trigonal ordered Cd0.5Zn0.5Se0.5Te0.5(11-20) slab in P3m1, 4.4 Å thick by GGA-PBE -> electron affinity χ 3.46 eV
rhombohedral ordered Cd0.4Zn0.6S0.6Te0.4(11-20) slab in R3m, 4.1 Å thick by PBE+D3 -> electron affinity χ 3.20 eV
monoclinic ordered In0.75Ga0.25Se in Cm, sheet, 1 monolayer by PBE+D3(BJ) (remark: doubtful) -> electron affinity χ 4.27 eV
trigonal Te in P3121, (0001) surface, 6.0 Å film by r2SCAN+rVV10 -> electron affinity χ 5.31 eV [measured: Te (hexagonal, P3121): electron affinity 4.44 eV]
NaInTe2 in I4/mcm, (101) surface, 10.8 Å film by PBE0@PBE -> electron affinity χ 3.51 eV
monoclinic In3Se2S in Cm, sheet, 1 monolayer by r2SCAN+D3(BJ) (remark: doubtful) -> electron affinity χ 4.20 eV
monoclinic ordered CdS0.25Se0.25Te0.5(010) slab in Cm, 8.8 Å thick by GGA-PBE -> electron affinity χ 4.02 eV
monoclinic KAgSiO3(001) slab in C2/c, 7.5 Å thick by PBE0@PBE -> electron affinity χ 2.12 eV
trigonal MgZn2Te3(11-20) slab in P3m1, 8.9 Å thick by r2SCAN+rVV10 -> electron affinity χ 3.13 eV
NaCl-type tin monoselenide(001) slab, 6.0 Å thick by BLYP -> electron affinity χ 2.99 eV [measured: SnSe (orthorhombic (GeS-type, Pnma)): electron affinity 4.03 eV ((100) face, photoemission plus optical absorption)]
α-ScHO2(010) slab, 8.1 Å thick by GGA-PBE -> electron affinity χ 1.81 eV
tetragonal NaAlSi(100) slab in P4/nmm, 8.1 Å thick by AM05 -> electron affinity χ 2.98 eV